thallium tin iodide (TlSnI3) (R-3) by LDA → Voigt–Reuss–Hill shear modulus 2.19 GPa, Hill Young's modulus E_H 6.29 GPa, stiffness matrix element C11 21.89 GPa, stiffness matrix element C12 19.33 GPa, stiffness matrix element C13 14.90 GPa
Mo-Ru compound MoRu3 (I4/mmm) by optB86b-vdW → mean atomic volume 14.1 Å3/atom
Y2In2GaN5 (R-3m) by PET-OMAD-S (machine-learned potential) → Voigt–Reuss–Hill shear modulus 55.14 GPa, Hill Young's modulus E_H 149.0 GPa, stiffness matrix element C11 281.4 GPa, stiffness matrix element C12 137.3 GPa, stiffness matrix element C13 92.43 GPa, stiffness matrix element C33 298.8 GPa
Tl2SiSe3 (P-1), -1.6% isotropic strain within the (001) plane by r2SCAN (remark: without LO-TO splitting) → ω_max(Γ) 456 1/cm
Hg3Se2Te (Imm2) by Stillinger-Weber (force field) → minimum optical phonon frequency ω_min at the Γ point (imaginary modes negative) 49.32 1/cm
Si3Se4 (Pbam), +0.8% uniaxial deformation along [010] by HSE06 → calculated bandgap 0.00 eV
yttrium vanadium oxide (YVO4) (I4_1/amd), -4.5% isotropic strain within the (001) plane by r2SCAN → minimum optical phonon frequency ω_min at the Γ point (imaginary modes negative) -75.92 1/cm, ε_∞ (isotropic average) 4.107, long-wavelength refractive index n_∞ averaged over polarisation directions 2.027, birefringence n_∥ − n_⊥ relative to the optic axis 0.175; vs experiment: unstrained YVO4 (I41/amd): size of the birefringence 0.2268 (single crystal, at 589 nm, positive uniaxial); unstrained YVO4 (zircon type, I41/amd): refractive index 1.98 (at 589 nm, synthetic)
CuAl3N2S2 (P-4m2) by LAK (remark: doubtful) → hole effective mass m_h* harmonically averaged over directions 1.749 mₑ
AgAlSiS4 (I-4), -0.5% biaxial strain in the (001) plane by r2SCAN → static relative permittivity 7.3
ZnAlAsS (R3m), -3.6% biaxial strain in the (0001) plane, other dimensions held by MS-B86bl → E_strained − E_unstrained 33.21 meV atom⁻¹, average in-plane normal stress (+ tensile, − compressive) -7.376 GPa
Sn3SSe5 (R3) by rVV10 → mean atomic volume 26.5 Å3/atom
Ba2SrIn4O9 (R32) by r2SCAN (remark: doubtful: two programs disagree under PBEsol) → mean bond length at the Ba site for 3-fold coordination 2.748 Å
PbSiS2Se2 (C2) by r2SCAN (remark: without LO-TO splitting) → ω_max(Γ) 535 1/cm
hafnium zirconium oxide (Hf2Zr2O) (P-3m1) by HSE06 (remark: doubtful: the cell is unstable against strain in DFT) → bulk modulus 131 GPa
W-Pt-Ni compound WPt2Ni (I4/mmm) by rev-vdW-DF2 → average DOS within approximately ±0.2 eV of the Fermi level 0.717 states/eV per atom, average Fermi velocity 3.369 10⁵ m/s
L12 TaRh3 by HSE06 → mean atomic volume 14.2 Å3/atom; vs experiment: volume 14.38 Å³/atom (diffraction)
BeZn2CdSeTe3 (Pm), under 4 GPa by r2SCAN → lattice parameter a 7.217 Å, b lattice parameter 4.120 Å, c 7.245 Å, theoretical density 5.852 g/cm^3, average nearest-neighbor distance 2.438 Å, shortest Be–neighbor distance in the first coordination shell 2.373 Å
1T-TiTe2 (P-3m1), +1.5% uniaxial strain along [1-100] by rev-vdW-DF2 → mean atomic volume 26.7 Å3/atom; vs experiment: unstrained TiTe2 (P-3m1): volume 26.76 Å³/atom (diffraction)
Fe-Pt-Pd compound Fe2PtPd (P4/mmm), +1.6% isotropic strain within the (001) plane by HISS (remark: doubtful: it relaxed to a cell whose proportions differ from the given one's by over 8%) → calculated bandgap 0.00 eV
SrGeSe2 (Cm) by vdW-DF-C09 (remark: doubtful) → hole effective mass m_h* harmonically averaged over directions 0.278 mₑ
MgCd2ZnSO3 (Pm) by HSE06 → frequency of the highest optical mode at Γ in the computed cell 529.7 1/cm, mixing energy relative to MgCd2ZnO4 and MgCd2ZnS4 in the Pm structure 7.288 meV atom⁻¹
ordered AgCl0.75Br0.25 (I-42m), +0.75% uniaxial deformation along [001] by HISS → calculated minimum vertical band gap 3.229 eV
β-MgAgSb by PET-MAD-S 1.6 (machine-learned potential) → ΔH_f -0.25 eV/atom
MoSi2-type Au2Al, +0.5% isotropic strain within the (001) plane by PBEsol+SOC → minimum optical phonon frequency ω_min at the Γ point (imaginary modes negative) 93.58 1/cm
Ba3Sr3Se2Te4 (C2) by PET-OMat-S (machine-learned potential) → Voigt–Reuss–Hill shear modulus 19.23 GPa, Hill Young's modulus E_H 48.12 GPa, frequency of the highest optical mode at Γ in the computed cell 135.6 1/cm, mixing energy relative to Sr3SeTe2 and Ba3SeTe2 in the Immm structure 12.99 meV atom⁻¹, polycrystalline Poisson's ratio ν (Hill average) 0.251, longitudinal sound velocity v_l (polycrystalline) 3.488 km s⁻¹
barium vanadium nickel phosphide (BaVNiP2) (I-4m2) by HSE06 (remark: doubtful: it includes the strain energy of another functional's geometry) → ΔH_f -1.04 eV/atom
Zn-Pt-Co-Ni compound Zn3Pt6CoNi2 (C2/m) by HSE06 (remark: doubtful) → mean atomic volume 14.0 Å3/atom
magnesium zinc aluminum oxide (MgZn2Al2O6) (R3m) by SevenNet-l3i5 (machine-learned potential) → stiffness matrix element C44 50.21 GPa, polycrystalline Poisson's ratio ν (Hill average) 0.351, longitudinal sound velocity v_l (polycrystalline) 7.381 km s⁻¹, polycrystalline transverse sound velocity 3.532 km s⁻¹, Debye temperature (elastic) 534.0 K
Re-Ir compound ReIr5 (Cmmm), +3% isotropic strain within the (001) plane by PBEsol (remark: without LO-TO splitting) → ω_max(Γ) 187 1/cm
barium manganese oxide (Ba3Mn2O5) (Immm), lattice parameters set to Ba3Cu2O5 values by HSE06 → magnetic moment 0.73 μ_B/atom
Pt2S2SeTe (P1) by HSE06+D3(BJ) → mean atomic volume 18.7 Å3/atom
Ca2BiSb2 (Immm) by r2SCAN → lattice parameter a 4.368 Å, b lattice parameter 7.762 Å, c 8.993 Å, theoretical density 5.801 g/cm^3, average nearest-neighbor distance 3.208 Å